Within PET-OMAD-S (machine-learned potential), rhombohedral Na2Li2CaP2 in R-3m (remark: without LO-TO splitting) is found to have a highest zone-center phonon frequency of 407 cm⁻¹.
Within r2SCAN, wurtzite MgSe in P63mc (-3% biaxial strain in the (10-10) plane) (remark: without LO-TO splitting) is found to have a highest zone-center phonon frequency of 302 cm⁻¹.
Measurements on RbN3 (I4/mcm) find a highest zone-centre phonon of 2008 cm⁻¹ (infrared). Within r2SCAN, RbN3 in P4/mmm (remark: without LO-TO splitting) is found to have a highest zone-center phonon frequency of 2216 cm⁻¹.
Within PBEsol, B2 CoGa ((111) plane strained biaxially by +3%, remaining dimensions unchanged) (remark: without LO-TO splitting) is found to have a highest zone-center phonon frequency of 237 cm⁻¹.
HgZn4S4Te in R3m was studied in Stillinger-Weber (force field) (remark: without LO-TO splitting), where its highest zone-center phonon frequency equals 447 cm⁻¹.
tetragonal scheelite LuNbO4 (+0.5% biaxial strain parallel to (001)) was studied in r2SCAN (remark: without LO-TO splitting), where its highest zone-center phonon frequency equals 794 cm⁻¹.
trigonal In2ZrF6 in P-3m1 (-1.2% biaxial strain parallel to (0001)) was studied in r2SCAN+rVV10 (remark: without LO-TO splitting), where its highest zone-center phonon frequency equals 573 cm⁻¹.
Pb3S2Se in Cmcm was studied in PET-OMAD-S (machine-learned potential) (remark: without LO-TO splitting), where its highest zone-center phonon frequency equals 184 cm⁻¹.
trigonal Y3As2Bi in P-3m1 (-0.8% biaxial strain parallel to (0001)) was studied in r2SCAN (remark: without LO-TO splitting), where its highest zone-center phonon frequency equals 205 cm⁻¹.
orthorhombic Ni5Ag in Cmmm was studied in PBEsol (remark: without LO-TO splitting), where its highest zone-center phonon frequency equals 277 cm⁻¹.
Within PBE0, NaICl2 in C2/c (+1% biaxial strain in the (001) plane) (remark: without LO-TO splitting) is found to have a highest zone-center phonon frequency of 272 cm⁻¹.
rhombohedral In3AlPAs3 in R3m (uniaxial strain ε = -1.5% along [1-100]) was studied in HSE06 (remark: without LO-TO splitting), where its highest zone-center phonon frequency equals 368 cm⁻¹.
Within rVV10, monoclinic AlBiSe in P2_1/m (uniaxial strain ε = -1.2% along [010]) (remark: without LO-TO splitting) is found to have a highest zone-center phonon frequency of 367 cm⁻¹.
Within HSE06, tetragonal YCuAl5 in P4/mmm (remark: without LO-TO splitting) is found to have a highest zone-center phonon frequency of 351 cm⁻¹.
Within r2SCAN, Ca2CdO3 in Immm (remark: without LO-TO splitting) is found to have a highest zone-center phonon frequency of 420 cm⁻¹.
Within PBEsol, trigonal In3Al3P2Sb4 in P3m1 (lattice parameters set to Ga3Al3P2Sb4 values) (remark: without LO-TO splitting) is found to have a highest zone-center phonon frequency of 459 cm⁻¹.